First-principles data

Crystal; Space group; System; Method; Remark; Calculated band gap [eV]; experiment
N2SiZn; P3m1; +2% uniaxial strain along [0001], other dimensions held; GW (G0W0@PBE); -; 1.59; -
BCl2KO3Zn2; R32; -0.8% biaxial strain in the (0001) plane; PBE+D3; -; 3.84; unstrained BCl2KO3Zn2 (R32): optical gap = 6.39 eV (UV absorption)
AlB2N3; Cmcm; -; HSE06@PBE; -; 4.77; -
CdFe2O6Si; P-3m1; -; GGA-PBE; -; 0.00; -
CIn2N; R-3m; -; DFT-LDA; -; 0.00; -
CdGe4O10Zn; Amm2; -; GGA-PBEsol; -; 1.29; -
Hf3S10Zr2; C2/m; +1% uniaxial strain along [010]; PBE+D3(BJ); -; 0.77; -
Ta2NbGe6; C222; +1% biaxial strain in the (010) plane; WC; -; 0.00; -
In2PSb; R3m; +2.4% uniaxial strain along [1-100]; GGA-PBE; -; 0.00; -
GeHf5N8; Pm; -; HSE06 hybrid DFT; -; 2.52; -
hexagonal La2O3; P-3m1; +3% biaxial strain in the (0001) plane, other dimensions held; HSE06 hybrid DFT; -; 5.01; unstrained La2O3 (hexagonal, P-3m1): band gap = 5.8 eV
MoRu; Pm-3m; -; GGA-PBE; -; 0.00; Mo0.5Ru0.5 (alloy): band gap = 0 eV (a metal, no gap)
CdI2-type Br2Mg; P-3m1; -1% biaxial strain in the (0001) plane; GW (G0W0@PBE); -; 6.54; unstrained Br2Mg (P-3m1): band gap = 8.2 eV
MgO8Zn7; Pm; -; GGA-PBEsol; -; 0.82; -
BrLuPSn; R3m; -; r2SCAN meta-GGA; -; 0.00; -
rock-salt SSc; -; +4.5% biaxial strain in the (111) plane, other dimensions held; GGA-PBEsol; -; 0.00; unstrained SSc (Fm-3m): band gap = 0 eV (a metal, no gap)
AlNbO6Pb2; P4/mmm; +1.2% biaxial strain in the (110) plane; PBE0@PBE; -; 3.10; -
monoclinic O2Zr; -; -; GGA-PBE; -; 3.63; band gap = 5.5 eV
NbScSn4; F222; +1% biaxial strain in the (010) plane; GGA-PBEsol; -; 0.00; -
Ag2ZnSnS4; I-42m; -; MS2; -; 0.54; -
LiNaSe2; P63/mmc; -; GGA-PBEsol; doubtful: the gap is so narrow that the bands may be crossed or inverted; 0.14; -
MnFe2Pt3Ni6; Pmm2; -; GGA-PBE; -; 0.00; -
MoO6W; -; free-standing 2D crystal; HSE06 hybrid DFT; -; 2.46; -
AgLi2Sn2; I41/amd; -; revTPSS; -; 0.00; -
HfTe6VZr; P3m1; +4.5% uniaxial strain along [1-100]; PBE+D3(BJ); -; 0.00; -
Hg2SeTe; P-4m2; -; AM05; -; 0.00; -
AlGaSb2; F-43m; -; GGA-PBE; doubtful: the gap is so narrow that the bands may be crossed or inverted; 0.12; -
AlN2Sc; I41/amd; -; HSEsol; -; 2.06; -
Mn3CoNi8; P4/mmm; -; DFT-LDA; -; 0.00; -
BiSb3Se2Te4; Imm2; at 1.5 GPa; GGA-PBEsol; -; 0.00; -
Si5Sn3; Cmm2; -; GGA-PBEsol; -; 0.00; -
Mg5ZnO6; Cmmm; -; HSE06@PBE; -; 4.75; -